Computed values

[DFT-PBEsol] Nb2WMo2 (space group R-3m): atomic volume = 16.2 Å3/atom
[PET-OMat-S (machine-learned potential)] La2Cu2ZnSn (space group Pc): atomic volume = 23.2 Å3/atom
[DFT-PBE] Na2Be2O3 (space group P21/c), +1.12% [001]/[010] shear strain: theoretical lowest direct bandgap = 4.437 eV
[DFT-r2SCAN] Ni2Ge (space group P63/mmc): atomic volume = 11.5 Å3/atom
[DFT-PBEsol] InGa5P3As3 (space group Cm), -2.25% (001) biaxial strain, out-of-plane dimension fixed: theoretical band gap = 0.74 eV
[MS2] A15 V3Ge: N(E) within ~0.2 eV of EF = 1.444 states/eV per atom
[PET-OMAD-S (machine-learned potential)] Ta2V2C3Si (space group R3m): E_f = -0.56 eV/atom
[Stillinger-Weber (force field)] wurtzite CdTe (space group P63mc): shear modulus (VRH average) = 19.95 GPa, VRH-averaged elastic modulus E = 51.76 GPa, elastic stiffness constant C11 = 70.59 GPa, elastic stiffness constant C12 = 30.36 GPa, elastic stiffness constant C13 = 26.97 GPa, elastic stiffness constant C33 = 73.98 GPa [measured: CdTe (F-43m): shear modulus 14.2 GPa; CdTe (zincblende, F-43m): Young's modulus 37 GPa]
[DFT (LDA)] modderite (CoAs): N(E) within ~0.2 eV of EF = 0.630 states/eV per atom
[DFT-PBE] Co2SSb2O (space group Pm), +1.5% biaxial strain parallel to (010): first-shell S bond distance (max.) = 2.503 Å, lattice strain perpendicular to the (010) planes = -1.311 %
[PET-OMAD-S (machine-learned potential)] zincblende Si0.5Ge0.5 (space group F-43m), ε_[111] = -1%, uniaxial: E_strained − E_unstrained = 0.791 meV/atom, uniaxial tensile stress (negative in compression) = -1.297 GPa
[DFT-PBEsol] Sn2Pt2S4Te3Se, 2D sheet (remark: doubtful: the k-points may have missed a band edge, or a crossing of bands): electron affinity = 4.68 eV
[DFT-PBEsol] Ba2Mn2Sb2O (space group P63/mmc), +1% biaxial strain parallel to (0001): atomic volume = 26.5 Å3/atom [measured: unstrained Ba2Mn2Sb2O (P63/mmc): volume 27.50 Å³/atom (diffraction)]
[DFT-PBE] Cs3NiGa4 (space group Pmmn): E_f = 0.04 eV/atom
[WC] TaNbS2Se2 (space group P-6m2): N(E) within ~0.2 eV of EF = 0.855 states/eV per atom
[DFT-PBEsol] Sr2NbSnO6 (space group P4/mmm), at a pressure of 2 GPa: N(E) within ~0.2 eV of EF = 0.330 states/eV per atom
[Stillinger-Weber (force field)] HgZnSSe (space group R3m), uniaxial [0001] strain of -3.6%, laterally clamped: lowest zone-center optical phonon frequency (negative if imaginary) = 75.03 cm⁻¹
[DFT-PBE] cubic double perovskite Ba2FeMoO6, at a pressure of 6 GPa: atomic volume = 12.9 Å3/atom [measured: Ba2FeMoO6 (Fm-3m) at ambient pressure: volume 13.13 Å³/atom (diffraction)]
[SevenNet-l3i5 (machine-learned potential)] AlNbO4 (space group Cmmm): shear modulus (VRH average) = 103.3 GPa, VRH-averaged elastic modulus E = 265.1 GPa, Poisson's ratio νH in the Hill approximation = 0.282, polycrystalline longitudinal sound velocity = 8.457 km s⁻¹, transverse acoustic velocity vT in polycrystalline form = 4.656 km s⁻¹, Debye temperature from elastic constants = 701.6 K
[DFT-PBEsol] KLaCrO4 (space group Cmmm), Amm2 order with 67% unlike pairs (remark: doubtful: it includes the strain energy of another functional's geometry): E_f = -2.47 eV/atom
[DFT-r2SCAN] ordered Sn0.5Si0.5O2 (space group P2) (remark: doubtful: it includes the strain energy of another functional's geometry): E_f = -2.26 eV/atom
[DFT-PBEsol] TlGa3AlP5 (space group R3m): hole effective mass (harmonic mean over directions) = 0.215 m_e
[DFT-PBE] LiMg6GaO8 (space group P4/mmm), uniaxial [110] strain of +2%, laterally clamped: ⟨dNN⟩ = 2.048 Å, shortest O–neighbor distance in the first coordination shell = 1.923 Å, first-shell O bond distance (max.) = 2.322 Å
[DFT-PBE] VCo3N (space group Pm-3m): calculated density = 7.612 g cm⁻³, ⟨dNN⟩ = 2.030 Å, a = 3.750 Å, Co-site bond length averaged over the 2 nearest neighbours = 1.875 Å